With r²SCAN+D3(BJ), we obtain for Y3AgGa2 [P4/mmm] a volume per atom of 23 Å3/atom.
With MACE-MPA-0+D3(BJ) (machine-learned potential), we obtain for Sr2Bi2O2S3 [C2/m] a volume per atom of 22 Å3/atom.
Calculations on GaBNAs [P-6m2] with SevenNet-0+D3(BJ) (machine-learned potential) (remark: doubtful: it relaxed to a cell whose proportions differ from the given one's by over 8%) yield a volume per atom of 15 Å3/atom.
Calculations on BaO [P42/mnm] with hybrid DFT (HSE06) yield a volume per atom of 27 Å3/atom.
With MS1, we obtain for CaNi2Si [R-3m] a volume per atom of 17 Å3/atom. Experimentally, CaNi2Si (P63/mmc) has a volume of 17.16 Å³/atom (diffraction).
Calculations on Sc2InN3 [P-3m1] with mBEEF yield a volume per atom of 12 Å3/atom.
With hybrid DFT (HSE06), we obtain for In2S [Cmcm] a volume per atom of 25 Å3/atom.
With DFT (LDA), we obtain for LiY2AuO2Te2 [P-4m2] a volume per atom of 19 Å3/atom.
With DFT-PBEsol, we obtain for Ag2TlBiCl6 [R3] (+3% biaxial strain in the (0001) plane) a volume per atom of 27 Å3/atom.
Calculations on HfV2S6 [P-31m] with rVV10 yield a volume per atom of 20 Å3/atom.
With rVV10, we obtain for Li2YScI8 [C2/m] a volume per atom of 36 Å3/atom.
With SevenNet-l3i5 (machine-learned potential), we obtain for Sr2CaInN3 [P4/mmm] a volume per atom of 20 Å3/atom.
Calculations on SiSe2 [P-3m1] with vdW-DF3-opt2 yield a volume per atom of 22 Å3/atom. As measured, SiSe2 (Ibam) has a volume of 28.25 Å³/atom (diffraction).
With DFT-PBEsol, we obtain for CdZn4Se3Te2 [Imm2] a volume per atom of 26 Å3/atom.
Calculations on CsRb2TlCl6 [R3] with DFT-PBEsol yield a volume per atom of 36 Å3/atom.
With N12, we obtain for NaRhSSe [R3m] a volume per atom of 19 Å3/atom.
With hybrid DFT (HSE06), we obtain for TlAsS2 [R3m] a volume per atom of 23 Å3/atom. When TlAsS2 (P21/c) is measured, the volume is 25.73 Å³/atom (diffraction).
With HISS, we obtain for CaB2C2 [Pnnm] a volume per atom of 11 Å3/atom.
Calculations on Pb3Sn2S2Se3 [R3m] with SevenNet-0 (machine-learned potential) yield a volume per atom of 28 Å3/atom.
With PET-OMat-S (machine-learned potential), we obtain for CrB-type NbB (+3% biaxial strain in the (010) plane) a volume per atom of 12 Å3/atom. When unstrained NbB (Cmcm) is measured, the volume is 11.39 Å³/atom (diffraction).
Calculations on KTlS3 [Cmc2_1] with DFT (LDA) yield a volume per atom of 24 Å3/atom.
Calculations on VP2 [C2/m] (-0.8% uniaxial strain along [001]) with hybrid DFT (HSE06) yield a volume per atom of 13 Å3/atom.
With DFT-PBEsol, we obtain for RbBaSrO6I [R3] a volume per atom of 18 Å3/atom.
With DFT (r2SCAN), we obtain for BeZn2Te3 [P3m1] a volume per atom of 27 Å3/atom.
With DFT (r2SCAN), we obtain for V4Pd [Fmmm] a volume per atom of 14 Å3/atom.
With DFT-PBEsol, we obtain for GaAl4PAs4 [Imm2] (at 6 GPa) a volume per atom of 21 Å3/atom.
With rVV10, we obtain for W2MoS4Se2 [P-6m2] a volume per atom of 20 Å3/atom.
With LAK, we obtain for Mn [Fm-3m] a volume per atom of 11 Å3/atom. When Mn (I-43m) is measured, the volume is 12.21 Å³/atom (298 K, diffraction).
Calculations on SrLuAuS3 [Cmcm] with r²SCAN+SOC yield a volume per atom of 22 Å3/atom.
Calculations on NaLiCdO2 [C2/m] (+1.5% biaxial strain in the (001) plane) with r²SCAN+D3(BJ) yield a volume per atom of 13 Å3/atom.
With MEAM (force field), we obtain for Si5C [P-6m2] (-2% uniaxial strain along [1-100]) a volume per atom of 16 Å3/atom.
Calculations on Mg5S4Te [I-4m2] (+1% biaxial strain in the (001) plane) with r²SCAN+D3(BJ)-ATM yield a volume per atom of 24 Å3/atom.